Compound, Symmetry, System, Functional, Result, observed
HfZrN2, P-6m2, +2.4% biaxial strain in the (0001) plane, PBEsol, DOS within ~0.2 eV of E_F 0.244 states/eV per atom; E_strain 24.38 meV atom⁻¹; average in-plane stress (tensile positive) 14.08 GPa, -
CdCuZnTe3, "Imm2, No. 44", -, PBE, DOS within ~0.2 eV of E_F 0.498 states/eV per atom, -
ZrSnSe3Te, -, "nanosheet, biaxial in-plane strain ε = +1.5%", r²SCAN+rVV10+SOC, DOS within ~0.2 eV of E_F 0.180 states/eV per atom; E_strain 4.478 meV atom⁻¹; average in-plane stress (tensile positive) 1.060 N/m, -
In2NP, "P3m1, No. 156", -, optB88-vdW, DOS within ~0.2 eV of E_F 0.135 states/eV per atom, -
WSiC2, "R3m, No. 160", "ε = +2.25% along [0001], all other strain components zero", PBE+SOC, DOS within ~0.2 eV of E_F 0.376 states/eV per atom; average Fermi velocity 3.370 10⁵ m/s, -
θ-TaN, -, -, vdW-DF-cx, DOS within ~0.2 eV of E_F 0.034 states/eV per atom, -
ZrNi, "P4/mmm, No. 123", at 7.5 gigapascals, PBE, DOS within ~0.2 eV of E_F 1.090 states/eV per atom; average Fermi velocity 4.579 10⁵ m/s, -
CrTaN2, Cm, on the lattice of CrMoN2, PBEsol, DOS within ~0.2 eV of E_F 0.483 states/eV per atom; average Fermi velocity 4.192 10⁵ m/s; spin polarization around the Fermi energy 12.72 %; maximum local spin moment 0.362 Bohr magnetons, -
TaWMoS6, -, "sheet, +2.4% biaxial strain in its plane", PBEsol, DOS within ~0.2 eV of E_F 0.265 states/eV per atom; E_strain 17.55 meV atom⁻¹; average in-plane stress (tensile positive) 3.730 N/m, -
NbZrTi2Si4, "Pmmm, No. 47", +2.4% uniaxial deformation along [001], PBE, DOS within ~0.2 eV of E_F 0.507 states/eV per atom, -
In2AsSb, "C222, No. 21", -0.5% uniaxial deformation along [100], PBE, DOS within ~0.2 eV of E_F 0.418 states/eV per atom; E_strain 0.175 meV atom⁻¹; uniaxial stress (tension positive) -0.287 GPa, -
Ag4CuNiIn2, "Pmm2, No. 25", -, r2SCAN, DOS within ~0.2 eV of E_F 0.368 states/eV per atom, -
ZrS, "P4/nmm, No. 129", "-2.25% (001) biaxial strain, out-of-plane dimension fixed", rev-vdW-DF2, DOS within ~0.2 eV of E_F 0.652 states/eV per atom; E_strain 21.25 meV atom⁻¹; average in-plane stress (tensile positive) -8.630 GPa, -
Fe2RhNi5, "Pmmm, No. 47", -, PBE, DOS within ~0.2 eV of E_F 0.724 states/eV per atom; spin polarization around the Fermi energy -43.70 %; maximum local spin moment 2.952 Bohr magnetons, -
beta-MnO2, -, +1% uniaxial deformation along [001], revPBE, DOS within ~0.2 eV of E_F 0.173 states/eV per atom; maximum local spin moment 2.437 Bohr magnetons, "unstrained MnO2 (rutile, P42/mnm): ordered moment = 2.34 μB (for Mn, neutron scattering)"
Al4C2Sn, "R3m, No. 160", at 2 gigapascals, PBE+D3(BJ), DOS within ~0.2 eV of E_F 0.223 states/eV per atom, -